r2SCAN meta-GGA predicts that a neutral H vacancy (V_H) (6-fold site) in Cs₃PdH₅ (space group P4/mbm, tetragonal) (36-atom host supercell) has a calculated widest gap near the Fermi level of 2.297 eV and a calculated gap between filled and empty levels of 0.214 eV. DFT (PBEsol) gives the (010) VNiSi surface (space group Pnma, orthorhombic) (film thickness 7.0 Å) a density of states within about 0.2 eV of the Fermi level of 0.818 states/eV per atom, a spin polarisation near the Fermi level of 20.71 % and a largest spin moment on one atom of 1.311 μB. DFT (PBEsol) gives a neutral O vacancy in Sr2TiTaO6 (space group Fm-3m) (30-atom cell) a density of states within about 0.4 eV of the Fermi level of 0.283 states/eV per atom. HSE12 gives a two-dimensional (2D) nanosheet of Mg₂VI₆ (space group C2/m, monoclinic) (layer count 2) a calculated band gap of 4.42 eV. HISS gives the (112̄0) Ti₂Cr₂C₃N surface (space group R3̄m, rhombohedral) (film thickness 5.9 Å) a work function of 4.04 eV. r²SCAN+SOC gives Sb substituting for Al (site 1 of 2) in D022 TaAl3 (space group I4/mmm) (1 in 27) a density of states within about 0.4 eV of the Fermi level of 0.241 states/eV per atom. r²SCAN+rVV10 predicts that the (001) CrSbS₃ surface (space group Pnma, orthorhombic) (film thickness 6.3 Å) has a net magnetic moment of 0.60 μB/atom. r2SCAN meta-GGA gives the (110) BeCN₂ surface (space group I4̄2d, tetragonal) (film thickness 13.6 Å) a calculated smallest direct gap of 4.740 eV. SevenNet-0 (machine-learned potential) predicts that a neutral interstitial B atom (Bᵢ) in WMo₂Ru₅ (space group Fmm2, orthorhombic) (32-atom supercell, referenced to the pure elements) has a formation energy of -0.31 eV. r²SCAN+rVV10 predicts that a neutral Rb vacancy (V_Rb) in Rb₂ReFCl₅ (space group I4mm, tetragonal) (36-atom host supercell) has a net spin moment of the cell of 11 μB and a largest spin moment on one atom of 1.483 μB. r2SCAN meta-GGA gives Ca₃RhSn₃ (space group C2/m, monoclinic) a lattice constant a of 11.29 Å, a lattice constant b of 4.630 Å, a lattice constant c of 15.22 Å, a density of 5.131 g/cm³, a mean distance to the nearest neighbour of 2.926 Å and a β of the conventional cell of 109.5 °. MACE-MPA-0 (machine-learned potential) predicts that Ti₅Cr₃N₈ (space group P4mm, tetragonal) has a bulk modulus of 213 GPa. HSE06 hybrid DFT predicts that Al substituting for Co in Co2ZrSi2 (space group I4/mmm) (1 in 10) has a density of states within about 0.4 eV of the Fermi level of 0.328 states/eV per atom. DFT (PBEsol) predicts that W5GeSi9 (space group I4mm) has a bulk modulus of 228 GPa. HSE06 hybrid DFT predicts that the (110) Y₄RuNi₃ surface (space group P4/mmm, tetragonal) (film thickness 9.5 Å) has a calculated band gap of 0.00 eV. HSE06 hybrid DFT predicts that a sheet of GeSb2Te4 has a calculated widest gap near the Fermi level of 0.552 eV and a calculated gap between filled and empty levels of 0.552 eV. r2SCAN meta-GGA gives the (010) GdSi surface (space group Pnma, orthorhombic) (film thickness 3.8 Å) a density of states within about 0.2 eV of the Fermi level of 0.518 states/eV per atom, a spin polarisation near the Fermi level of 29.90 % and a largest spin moment on one atom of 7.121 μB. HSE06 hybrid DFT predicts that the (110) CdSn₄Te₅ surface (space group I4, tetragonal) (film thickness 13.9 Å) has an electron affinity of 4.04 eV. r2SCAN meta-GGA predicts that Cl at the Se position (Cl_Se) (site 1 of 3) in ordered Cd₀.₂Hg₀.₈Se₀.₆Te₀.₄ (space group C2, monoclinic) (1/9 substitution) has a substitution energy of -0.10 eV. DFT-LDA predicts that a sheet of HfZrS2Te2 (space group P2/m) (3 layers) has a work function of 5.33 eV. HSE06 hybrid DFT gives the (112̄0) Na₂Li₂SrP₂ surface (space group R3̄m, rhombohedral) (film thickness 6.6 Å) a calculated band gap of 1.26 eV. SCAN predicts that S substituting for Se in ZrGaSe (space group P4/nmm) (1 in 8) (remark: doubtful: it includes the strain energy of another functional's geometry) has a substitution energy of -0.47 eV. DFT (PBEsol) gives a neutral P vacancy (V_P) (next to 2 B) in Ga₃BNP₃ (space group Amm2, orthorhombic) (32-atom host supercell) a calculated gap between filled and empty levels of 0.000 eV. HSE06 hybrid DFT gives the (11-20) surface of Y2NiZnO6 (space group R-3) (5.4 Å film) an electron affinity of 5.30 eV. rev-vdW-DF2 gives Pt at the Ga position (Pt_Ga) in rock-salt GaN (1/27 substitution) (remark: doubtful: it includes the strain energy of another functional's geometry) a substitution energy of 2.49 eV. HSE06 hybrid DFT gives the (100) surface of FrGaSSe (space group P-1) (11.1 Å film) an electron affinity of 2.40 eV. r2SCAN meta-GGA gives the (010) Sc₄BBr₃Cl₂ surface (space group C2/m, monoclinic) (film thickness 3.6 Å) an electron affinity of 2.72 eV. r2SCAN meta-GGA gives the (110) MgYPt₂ surface (space group Fm3̄m, cubic) (film thickness 4.7 Å) a surface energy of 1.04 J/m2. r2SCAN meta-GGA gives Cd at the Cu position (Cd_Cu) in CsK₄CuO₂Se (space group P4/mmm, tetragonal) (1/4 substitution) a lattice constant a of 5.315 Å, a lattice constant c of 9.479 Å, a mean distance from the doped site to its 2 nearest neighbours of 2.003 Å and a change in volume per atom of 2.253 %. DFT (PBEsol) predicts that CuAgSiSSe₂ (space group P2₁, monoclinic) has a mean electron effective mass of 0.13 m_e. r2SCAN meta-GGA gives the (111) V surface (space group Fd3̄m, cubic) (film thickness 9.9 Å) a calculated band gap of 0.00 eV. When bulk V (Im-3m) is measured, the band gap is 0 eV (a metal, no gap). TM predicts that S at the Se position (S_Se) (8-fold site) in Pd₃Se₂ (space group Cmcm, orthorhombic) (1/12 substitution) (remark: doubtful: it includes the strain energy of another functional's geometry) has a substitution energy of 0.22 eV.